Simulation summary

GeSb₂Te₄, sheet | rev-vdW-DF2 (remark: doubtful) | VBM depth below vacuum 5.29 eV
NbHf₂AlO₈ (I4̄) | TPSS | hole conductivity effective mass (directional harmonic mean) 2.116 m₀
AsTaO₄ (Cmmm) | PBE | calculated density 7.114 g/cm^3 | mean nearest-neighbour distance 2.021 Å | unit-cell parameter a 6.801 Å | b 7.006 Å | lattice constant c 3.134 Å | mean bond length between the As site and its 6 nearest neighbours 2.145 Å
beta-Ge₃N₄ (P6₃/m), -4.5% biaxial strain in the (0001) plane | PBEsol | out-of-plane strain ε_⊥ for the (0001) orientation 2.808 %
LaNaPI (P4/mmm) | GW (G0W0@PBE) | computed energy band gap 0.35 eV
NbLuO₂Se₂ (P4̄m2), at 4 GPa | PBE (remark: doubtful) | electronic DOS in a window of about ±0.2 eV centered on the Fermi energy 0.257 states/eV per atom
CuF₂ (Pbca), +0.5% uniaxial strain along [100] | r2SCAN+rVV10 | largest local magnetic moment (spin contribution) 0.743 μB | elastic strain energy 0.072 meV/atom | longitudinal stress in uniaxial tension (+) or compression (−) 0.427 GPa [experiment: CuF2 (P21/c): ordered moment = 0.75 μB (for Cu, at 1.9 K, by neutron diffraction, on a powder)]
TlAgTeO₃ (Iba2) | rev-vdW-DF2 | longest center-to-vertex distance in the Te coordination polyhedron 1.915 Å
TiTaC2 (P4/mmm) | SCAN | electronic DOS in a window of about ±0.2 eV centered on the Fermi energy 0.283 states/eV per atom | mean magnitude of the group velocity on the Fermi surface 7.172 10⁵ m/s
AlBPSb (R3m), on the lattice of GaBPSb | PBE | minimum optical phonon frequency ω_min at the Γ point (imaginary modes negative) 97.50 cm-1
Pt6GeSi2 (P-62m) | r2SCAN (remark: doubtful: it includes the strain energy of another functional's geometry) | enthalpy of formation -0.53 eV atom⁻¹
Nb2S3Se (Pm) | vdW-DF2 | enthalpy of formation -1.22 eV atom⁻¹
fluorite-type Al2Cu (Fm-3m), at 10 GPa | PET-OMat-S (machine-learned potential) | volume 14.7 A^3/atom [experiment: Al2Cu (I4/mcm) at ambient pressure: volume = 14.96 Å³/atom (diffraction)]
In3PAs2 (Pmm2), -2% biaxial strain in the (001) plane | vdW-DF-cx | computed energy band gap 0.00 eV [experiment: unstrained In3PAs2 (alloy, F-43m): band gap = 0.7 eV (0 K, transmission edge and photoluminescence)]
Li₇InO₄ (C2/m) | PBEsol | calculated density 2.505 g/cm^3 | mean nearest-neighbour distance 1.859 Å | unit-cell parameter a 7.102 Å | b 5.900 Å | lattice constant c 7.208 Å | β (conventional cell) 93.56 °
BaFCl (P4/nmm), +2.25% biaxial strain in the (001) plane | PBEsol | hole conductivity effective mass (directional harmonic mean) 1.388 m₀ | elastic strain energy 3.619 meV/atom | average in-plane stress (tensile positive) 1.222 GPa
ZnTh₂N₃ (Immm) | LDA | enthalpy of formation -1.47 eV atom⁻¹
Li2HCl (R-3m) | MACE-MPA-0 (machine-learned potential) | volume 13.3 A^3/atom
VMoSe₄, sheet | LDA | electronic DOS in a window of about ±0.2 eV centered on the Fermi energy 0.718 states/eV per atom | largest local magnetic moment (spin contribution) 0.000 μB
Zn₃SO₂ (Cmc2₁) | PBEsol+D3(BJ) | computed energy band gap 1.23 eV
VLiF₃ (R3̄) | WC (remark: doubtful) | electron band mass 4.88 m₀
AgZr (Pm3̄m) | rev-vdW-DF2 (remark: doubtful: it includes the strain energy of another functional's geometry) | relative energy vs. the P4/nmm polymorph 146.9 meV/atom
B1 AgF, -1.2% uniaxial strain along [001] | LDA | volume 13.7 A^3/atom [experiment: unstrained AgF (Fm-3m): volume = 14.89 Å³/atom (diffraction)]
L21 GaCo₂Mn | PBE | volume 11.7 A^3/atom
Al₂Te₃ (R3) | HSE06@PBE | computed min. direct gap 1.490 eV [experiment: Al2Te3 (hexagonal, P63mc): band gap = 2.3 eV]
Ni₃Mn₃O₈ (R3̄m) | PBE+U | net magnetization 1.21 Bohr magnetons per atom
Sn₃NiAu₂ (R3̄c) | PBEsol | volume 20.5 A^3/atom
alpha-PbF₂ (Pnma), +1% biaxial strain in the (010) plane, other dimensions held | PBE (remark: doubtful) | hole conductivity effective mass (directional harmonic mean) 1.643 m₀
Ag₄Au (Ccce) | LAK | electronic DOS in a window of about ±0.2 eV centered on the Fermi energy 0.238 states/eV per atom
OsNa₄N₂S (P4/mmm) | r2SCAN | electronic DOS in a window of about ±0.2 eV centered on the Fermi energy 0.147 states/eV per atom
Hg2PBr (R-3m) | PBE | computed energy band gap 0.00 eV
Au₂Cs₂Br₃Cl₃ (Fmm2), -3.6% biaxial strain in the (100) plane | PBE (remark: doubtful) | elastic strain energy 7.106 meV/atom